DFT results

Cd2 O1 Se1 [I4̄2d]
functional: hybrid DFT (HSE06)
highest vibration at Γ, without the longitudinal shift, in HSE06: 422 cm⁻¹
strength of the strongest infrared line in HSE06: 948 km/mol per formula unit
strength per volume of all the infrared lines in HSE06: 21.89 km/mol per Å³
share of the strongest infrared line in the strength of all, in HSE06: 50 %
frequency of the strongest infrared line in HSE06: 367 cm⁻¹

Be13 Sr1 [Fm3̄c]
functional: DFT (r2SCAN)
density: 2.41 g/cm³
energy above competing phases: -55 meV/atom
cohesive energy: 3.71 eV/atom
states at Fermi level: 0.11 per eV per atom
observed: density 2.378 g/cm³ (X-ray density)

Fe3Al2Ge [P-3m1]
functional: DFT (r2SCAN)
density: 6.67 g/cm³
energy above competing phases: 132 meV/atom
cohesive energy: 4.24 eV/atom
states at Fermi level: 0.67 per eV per atom

In2 O5 Sn1 [I4₁/amd]
functional: r²SCAN, harmonic
lowest optical phonon at Γ (negative if imaginary) by r2SCAN: 59 cm⁻¹
highest phonon at Γ without the LO shift by r2SCAN: 808 cm⁻¹
lowest phonon among the waves that double the cell (negative if imaginary) by r2SCAN: 35 cm⁻¹
most imaginary phonon (negative, or 0 if there is none) by r2SCAN: 0 cm⁻¹
top of the phonon spectrum by r2SCAN: 815 cm⁻¹
mean phonon frequency by r2SCAN: 328 cm⁻¹

Fe1 Mn1 O6 Y2 [P2₁/c]
functional: derived from displacements and Berry phases for the dielectric response (r²SCAN+U)
mean frequency of the polar vibrations: 243 cm⁻¹

K1 Lu1 Te3 Zn1 [Cmcm]
functional: DFT (r2SCAN)
Debye mean of the sound speeds: 1.31 km/s
highest sound speed in any direction: 3.43 km/s
lowest sound speed in any direction: 0.40 km/s
acoustic impedance of a polycrystal: 14.0 MRayl
least lattice thermal conductivity at 300 K by Cahill's model: 0.27 W/(m K)

C3 Ti2 V1 [P3̄m1], spin-orbit: if heavy
functional: r²SCAN with the coupling to phonons
Sommerfeld coefficient γ in r2SCAN, with any correction for spin-orbit coupling: 7.42 mJ/(mol K²)

Ra2Y2O5 [Pbam]
functional: DFT (r2SCAN)
energy of formation: -3.27 eV/atom

S1 Se1 Si1 [P2₁/c]
functional: r²SCAN+rVV10
lattice thermal conductivity along a at 300 K by the Boltzmann equation in r2SCAN: 1.26 W/(m K)
lattice thermal conductivity along b at 300 K by the Boltzmann equation in r2SCAN: 2.96 W/(m K)
lattice thermal conductivity along c at 300 K by the Boltzmann equation in r2SCAN: 5.96 W/(m K)
free path beyond which half of the heat is carried at 300 K by the Boltzmann equation in r2SCAN: 20.9 nm
mean lattice thermal conductivity with one isotope of each element at 300 K by the Boltzmann equation in r2SCAN: 3.36 W/(m K)
share of the heat-carrying phonons' scattering that is by four-phonon collisions at 300 K by the Boltzmann equation in r2SCAN: 14.0 %

Ca2 O8 Ti3 [C2/m]
functional: Boltzmann equation in r²SCAN+U
share of the lattice thermal conductivity that is tunnelling between modes at 300 K by the Boltzmann equation in r2SCAN+U: 15.27 %
ratio of the best direction's lattice thermal conductivity to the worst's at 300 K by the Boltzmann equation in r2SCAN+U: 1.36
lattice thermal conductivity in its worst direction at 300 K by the Boltzmann equation in r2SCAN+U: 3.93 W/(m K)
mean width of the phonons, as a share of their frequency, at 300 K by the Boltzmann equation in r2SCAN+U: 4.83 %
mean lattice thermal conductivity in r2SCAN+U at 300 K: 4.57 W/(m K)

O7 Ti2 Zn3 [Cmc2₁]
functional: DFT (r2SCAN)
electronic permittivity by r2SCAN: 5.74

B2 Ca2 Mg1 O6 [C2/m]
functional: DFT (r2SCAN)
volume: 10.3 Å³/atom

ordered Mg₀.₈Hg₀.₂S [R3m]
functional: hybrid DFT (HSE06)
volume: 23.3 Å³/atom

Cd1 Cs1 Dy1 Te3 [Cmcm]
functional: HSEsol
remark: 4f levels left out
computed band gap: 2.10 eV

orthorhombic dysprosium orthochromite, temperature: 300, grain: 50, mass of: Dy, mass: 40.0
functional: Boltzmann equation in r²SCAN+U, with Dy's mass set to 40
remark: without scattering by spins
mean lattice thermal conductivity at 300 K by the Boltzmann equation in r2SCAN+U, with one element's mass changed: 12.13 W/(m K)
lattice thermal conductivity in its best direction at 300 K by the Boltzmann equation in r2SCAN+U, with one element's mass changed: 12.61 W/(m K)
lattice thermal conductivity in its worst direction at 300 K by the Boltzmann equation in r2SCAN+U, with one element's mass changed: 11.74 W/(m K)
ratio of the best direction's lattice thermal conductivity to the worst's at 300 K by the Boltzmann equation in r2SCAN+U, with one element's mass changed: 1.07
mean lattice thermal conductivity with one isotope of each element at 300 K by the Boltzmann equation in r2SCAN+U, with one element's mass changed: 12.20 W/(m K)
lattice thermal conductivity along a at 300 K by the Boltzmann equation in r2SCAN+U, with one element's mass changed: 12.03 W/(m K)

Ba1 Lu2 O4 [Cmcm]
functional: DFT (r2SCAN)
energy of formation: -3.53 eV/atom

As1 Ga1 Ni6 [P4/mmm]
functional: DFT (r2SCAN)
density: 9.31 g/cm³
energy above competing phases: 25 meV/atom
cohesive energy: 4.43 eV/atom
states at Fermi level: 0.56 per eV per atom

SrAl2As2O7 [R32]
functional: Boltzmann equation in r²SCAN
share of the lattice thermal conductivity that is tunnelling between modes at 300 K by the Boltzmann equation in r2SCAN: 5.00 %
ratio of the best direction's lattice thermal conductivity to the worst's at 300 K by the Boltzmann equation in r2SCAN: 1.42
lattice thermal conductivity in its worst direction at 300 K by the Boltzmann equation in r2SCAN: 3.43 W/(m K)
mean width of the phonons, as a share of their frequency, in r2SCAN at 300 K: 1.8 %
mean lattice thermal conductivity at 300 K by the Boltzmann equation in r2SCAN: 4.38 W/(m K)

Li3Sr3Ag [Imm2]
functional: DFT (r2SCAN)
energy of formation: -0.06 eV/atom

chalcopyrite CuGaS2 [I-42d]
functional: hybrid DFT (HSE06)
lattice thermal conductivity along a at 300 K by the Boltzmann equation in HSE06: 9.05 W/(m K)
lattice thermal conductivity along b at 300 K by the Boltzmann equation in HSE06: 9.05 W/(m K)
lattice thermal conductivity along c at 300 K by the Boltzmann equation in HSE06: 10.15 W/(m K)
free path beyond which half of the heat is carried at 300 K by the Boltzmann equation in HSE06: 190.8 nm
mean lattice thermal conductivity with one isotope of each element at 300 K by the Boltzmann equation in HSE06: 9.47 W/(m K)
share of the heat-carrying phonons' scattering that is by four-phonon collisions at 300 K by the Boltzmann equation in HSE06: 13.7 %
observed: thermal conductivity 9.3 W/(m K) (295 K)

Ir7 Ru3 [C2/m]
functional: DFT (r2SCAN)
volume: 14.0 Å³/atom

Ag2InGaS4 [I-4]
functional: self-consistent phonons (a learned potential corrected by r²SCAN, on DFT's structure as the potential relaxed it when warm)
temperature from which it is stable by SCPH in a potential corrected to r2SCAN: 0.0 K
anharmonicity σ, without zero-point motion, at 300 K by SCPH in a potential corrected to r2SCAN: 0.28
static frequency of the softest mode that doubles the cell at 300 K by SCPH in a potential corrected to r2SCAN: 31 cm⁻¹
static frequency of the lowest optical mode at Γ at 300 K by SCPH in a potential corrected to r2SCAN: 31 cm⁻¹
static frequency of the lowest optical mode at Γ, if it's polar, at 300 K by SCPH in a potential corrected to r2SCAN: 31 cm⁻¹
lowest static frequency in the superlattice at 300 K by SCPH in a potential corrected to r2SCAN: 26 cm⁻¹

Sm2(CN2)3 [C2/m]
functional: DFT (r2SCAN)
bulk modulus: 104 GPa

Pa2MgIr2 [P4/mbm]
functional: DFT (r2SCAN)
bulk modulus: 148 GPa

K1 Li1 S1 [P6₃/mmc], (101̄1) surface
functional: DFT (r2SCAN)
remark: may be polar
surface energy: 0.65 J/m2

Mg6Cu16Si7 [Fm-3m]
functional: DFT (PBEsol)
volume: 13.3 Å³/atom
observed: volume 13.63 Å³/atom (diffraction)

HfZr3C2 [R-3m], (01-12) surface
functional: DFT (r2SCAN)
surface energy: 1.89 J/m2

Ag2 Mg1 S3 Si1 Te1 [Cm], temperature: 300
functional: DFT (PBEsol)
lattice thermal conductivity in its best direction at 300 K by the Boltzmann equation in PBEsol: 1.01 W/(m K)
mean lattice thermal conductivity with one isotope of each element at 300 K by the Boltzmann equation in PBEsol: 0.70 W/(m K)
share of the heat-carrying phonons' scattering that is by four-phonon collisions at 300 K by the Boltzmann equation in PBEsol: 34.3 %
free path beyond which half of the heat is carried at 300 K by the Boltzmann equation in PBEsol: 3.5 nm
lattice thermal conductivity along a at 300 K by the Boltzmann equation in PBEsol: 0.56 W/(m K)
lattice thermal conductivity along b at 300 K by the Boltzmann equation in PBEsol: 1.01 W/(m K)

As1 Nb1 Si1 [P4/nmm]
functional: DFT (r2SCAN)
net moment: 0.00 μB/atom

MgCr₂S₄ (magnesium thiochromite) [C2/m]
functional: DFT (r2SCAN)
density: 3.42 g/cm³
energy above competing phases: 19 meV/atom
cohesive energy: 4.16 eV/atom

Ag1 Ga1 Te3 Zn1 [C222₁]
functional: r²SCAN+rVV10
density: 5.89 g/cm³
energy above competing phases: 8 meV/atom
cohesive energy: 2.94 eV/atom

mullite-type Bi₂Ga₄O₉
functional: DFT (r2SCAN)
remark: without LO-TO splitting
top optical phonon: 859 cm-1
observed: highest zone-centre phonon 851 cm⁻¹ (powder, FTIR absorption peak)